{"formula": "AuPdMn4", "sg": "P4/mmm", "xc": "r2SCAN", "volume [Å³ per atom]": 15.2}
{"formula": "Co2GdSi2", "sg": "I4/mmm", "xc": "r2SCAN", "density ρ [g cm⁻³]": 7.52, "cohesive energy Ec [eV per atom]": 5.29, "total DOS at the Fermi energy [per eV per atom]": 0.41}
{"formula": "Be2SrSi2", "sg": "I4/mmm", "xc": "PBE", "volume [Å³ per atom]": 16.2}
{"formula": "NpLiCsSe2S", "sg": "Cmcm", "xc": "r2SCAN", "computed electronic band gap [eV]": 0.84}
{"formula": "rocksalt cadmium sulfide", "sg": "Fm-3m", "xc": "HSE06", "computed electronic band gap [eV]": 1.23, "measured": "CdS (hexagonal): band gap = 2.5 eV (direct, bulk)"}
{"formula": "PbIrLaH2", "sg": "P6_3/mmc", "xc": "r2SCAN", "density ρ [g cm⁻³]": 10.97, "cohesive energy Ec [eV per atom]": 4.30, "total DOS at the Fermi energy [per eV per atom]": 0.63}
{"formula": "Li2MgNiH4", "sg": "I-4", "xc": "r2SCAN", "density ρ [g cm⁻³]": 2.36, "formation energy with respect to competing phases [meV per atom]": 58, "cohesive energy Ec [eV per atom]": 2.66}
{"formula": "Be2CaN2", "sg": "I4/mmm", "xc": "r2SCAN", "formation enthalpy [eV per atom]": -1.25}
{"formula": "Li3Si", "sg": "Fm-3m", "xc": "r2SCAN", "volume [Å³ per atom]": 14.6}
{"formula": "PtZrSc", "sg": "Fddd", "xc": "PBE", "density ρ [g cm⁻³]": 8.91, "formation energy with respect to competing phases [meV per atom]": 68, "cohesive energy Ec [eV per atom]": 6.09, "total DOS at the Fermi energy [per eV per atom]": 1.10}
{"formula": "RhLaAsO", "sg": "P4/nmm", "xc": "PBE", "formation enthalpy [eV per atom]": -1.98}
{"formula": "Rh2BaSb2", "sg": "I4/mmm", "xc": "r2SCAN+rVV10", "volume [Å³ per atom]": 24.5}
{"formula": "TlBa2BiO6", "sg": "R-3", "xc": "r2SCAN", "net spin moment [μB per atom]": 0.00}
{"formula": "CdVF4", "sg": "Cmmm", "xc": "r2SCAN+U", "formation enthalpy [eV per atom]": -2.72}
{"formula": "K2NiF4-type rubidium tetrafluorozincate", "sg": "I4/mmm", "case": "start: r²SCAN", "xc": "G₀W₀@r2SCAN", "smallest direct quasiparticle gap from G0W0 on top of r2SCAN [eV]": 10.16, "minimum direct gap minus fundamental gap from G0W0 on top of r2SCAN [eV]": 1.51}
{"formula": "Lu10O23Se4", "sg": "Aea2", "xc": "PBEsol", "density ρ [g cm⁻³]": 7.98}
{"formula": "GaHg3Ti5", "sg": "P6_3/mcm", "xc": "PBE", "volume [Å³ per atom]": 18.2}
{"formula": "BaBOF3", "sg": "Cc", "xc": "DD-r2SCANH with spin-orbit coupling", "Eg^dir − Eg (DD-r2SCANH) [eV]": 0.11}
{"formula": "HgLu2Te4", "sg": "Fd-3m", "xc": "r2SCAN+rVV10", "rigidity modulus [GPa]": 15, "Young's modulus of elasticity [GPa]": 40}
{"formula": "Rh2HfPa", "sg": "Fm-3m", "xc": "r2SCAN", "net spin moment [μB per atom]": 0.21}
{"formula": "zavaritskite (bismuth oxyfluoride)", "xc": "r2SCAN+D4", "density ρ [g cm⁻³]": 9.40, "formation energy with respect to competing phases [meV per atom]": -28, "measured": "density = 9.1 g/cm³ (E0_1 type)"}
{"formula": "Pb2InTaO6 (lead indium tantalate)", "sg": "Fm-3m", "xc": "HSE06", "formation enthalpy [eV per atom]": -1.83}
{"formula": "HgCr2O4", "sg": "Fd-3m", "xc": "r2SCAN+U+rVV10", "highest magnetic moment on any atom [μB]": 2.49, "μ_0M_s [T]": 0.86, "E(lowest non-FM order) − E(FM) [meV per magnetic atom]": 3, "measured": "ordered moment = 1.74 μB (for Cr, assuming a single magnetic phase, at a low temperature, by neutron diffraction, on a polycrystal)"}
{"formula": "ErPdAl2", "sg": "Cmcm", "xc": "PBE", "density ρ [g cm⁻³]": 7.22, "formation energy with respect to competing phases [meV per atom]": -22, "total DOS at the Fermi energy [per eV per atom]": 0.48}